Sn2AgIrHf2 in R3m, [1-100] axis strained uniaxially by +0.8% | DFT-LDA | volume per atom 21 Å^3/atom
GeSi2O6 in C222 | DFT (PBEsol) | volume per atom 15 Å^3/atom
Pt4Si3Ge in Pm, under biaxial strain of +1.5% in the (001) plane | PET-OMAD-S (machine-learned potential) | volume per atom 15 Å^3/atom
diamond-cubic Ge in Fd-3m, at 1.5 GPa | DFT-LDA | volume per atom 22 Å^3/atom [measured: Ge (Fd-3m) at ambient pressure: volume = 22.63 Å³/atom (diffraction)]
Co4WTi in F-43m, [110] axis strained uniaxially by -3% | DFT (PBE) | volume per atom 12 Å^3/atom
BaSnZr2O6 in Pmm2, -0.5% biaxial strain in the (001) plane | r2SCAN meta-GGA | volume per atom 15 Å^3/atom
Ni2ScSi2 in I4/mmm | CHGNet 0.3.0 (machine-learned potential) | volume per atom 14 Å^3/atom
Zn4SSe3 in Cc | r2SCAN meta-GGA | volume per atom 22 Å^3/atom